Calculated properties

Q: What does DFT-r2SCAN give for Al₇Mn₅Lu in Imm2, no. 44?
A: The magnetization M is 0.00 μB/atom.

Q: What does r²SCAN+rVV10 give for ordered GeTe₀.₇₅Se₀.₂₅ in P2/c, no. 13?
A: The magnetization M is 0.00 μB/atom.

Q: What does r²SCAN+rVV10 give for Ca3SiBr2 in C2/m?
A: The magnetization M is 0.00 μB/atom.

Task: estimate the DFT-r2SCAN result for AuGaO2 in P63/mmc.
Answer: magnetization M 0.00 μB/atom

Q: What does DFT-r2SCAN give for zinc-blende HgS?
A: The magnetization M is 0.00 μB/atom.

Q: What does r²SCAN+rVV10 give for ordered Mg₀.₅Zn₀.₅Te in P4̄m2, no. 115?
A: The magnetization M is 0.00 μB/atom.

Task: estimate the DFT-r2SCAN result for Cs2LiVO4 in Cmc21.
Answer: magnetization M 0.00 μB/atom

Q: What does r²SCAN+U give for Na3Mg(CO3)(PO4) in P21/m?
A: The magnetization M is 0.00 μB/atom.

Task: estimate the DFT-r2SCAN result for Pb₂MnLu in Pbam, no. 55.
Answer: magnetization M 0.92 μB/atom

Task: estimate the r²SCAN+rVV10 result for NiAs-type TiAs in P63/mmc.
Answer: magnetization M 0.00 μB/atom

Q: What does DFT-r2SCAN give for LiCuS2 in Cccm?
A: The magnetization M is 0.00 μB/atom.

Experimentally, Fe4PrAs12 (Im-3) has a saturation moment per atom of 0.1176 μB (filled skutterudite, LaFe4P12 type, single crystal, 0 K, magnetisation).
Task: estimate the DFT-r2SCAN result for skutterudite Fe₄PrAs₁₂ (remark: 4f moments left out; the magnetic order is undecided).
Answer: magnetization M 0.06 μB/atom

Q: What does r²SCAN+U give for Y3MoO6 in R-3?
A: The magnetization M is 0.00 μB/atom.

Q: What does DFT-r2SCAN give for CuRbO in I4/mmm, no. 139?
A: The magnetization M is 0.00 μB/atom.

Q: What does r²SCAN+rVV10 give for VCrSe₂Cl₂ in Pmm2, no. 25 (remark: the magnetic order is undecided)?
A: The magnetization M is 0.83 μB/atom.

Task: estimate the DFT-r2SCAN result for Rb₂Te in P6₃/mmc, no. 194.
Answer: magnetization M 0.00 μB/atom

Task: estimate the r²SCAN+U result for V₃CoO₈ in Iba2, no. 45 (remark: the magnetic order is undecided).
Answer: magnetization M 0.00 μB/atom

Q: What does BEEF-vdW give for Al₃Fe₂Si in Fd3̄m, no. 227?
A: The magnetization M is 0.00 μB/atom.

Task: estimate the r²SCAN+rVV10 result for PdPbO₂ in Imma, no. 74.
Answer: magnetization M 0.00 μB/atom

Task: estimate the DFT-r2SCAN result for Ga₂CaGeN₄ in I4̄2m, no. 121.
Answer: magnetization M 0.00 μB/atom

Q: What does r²SCAN+rVV10 give for Nb₄TiS₈ in P6₃/mmc, no. 194?
A: The magnetization M is 0.01 μB/atom.

Q: What does DFT-r2SCAN give for Li2AgP in P63/mmc?
A: The magnetization M is 0.00 μB/atom.

Task: estimate the DFT-HSE06 result for VSbO₅ in C2/c, no. 15.
Answer: magnetization M 0.00 μB/atom

Task: estimate the DFT-HSE06 result for VSnO₄ in Cmmm, no. 65.
Answer: magnetization M 0.17 μB/atom